Calculated properties

Compound  Symmetry  Method  V/N [Å³/atom]  measured
Mo₃Nb₂O₁₄  Cm, #8  r2SCAN+rVV10  13.2  -
KB₄CN₃  P6₃/mmc, #194  r2SCAN meta-GGA  13.4  -
Mo₃Li₂Se₄  P1, #1  r2SCANh  18.6  -
Hf₅ScLi₁₃N₁₂  P31m, #157  r2SCAN meta-GGA  9.6  -
MoCr₂O₆  P321, #150  r2SCAN+U  10.2  -
TeSO₆  P1̄, #2  r2SCAN meta-GGA  13.5  -
Sc₅O₂N₃  C2/m, #12  r2SCAN meta-GGA  11.2  -
Y3O3TeI  P4/nmm  r2SCAN meta-GGA  21.2  -
SnRaO₃  P6₃/mmc, #194  r2SCAN meta-GGA  15.2  -
Nb₆Ra₄O₁₃  I4/mmm, #139  r2SCAN meta-GGA  14.8  -
Al₂Os₂FeTi  Cmmm, #65  r2SCAN meta-GGA  13.6  -
Ag₅CsSe₃  P4₂/mnm, #136  HSE06 hybrid DFT  25.4  volume 24.30 Å³/atom (diffraction)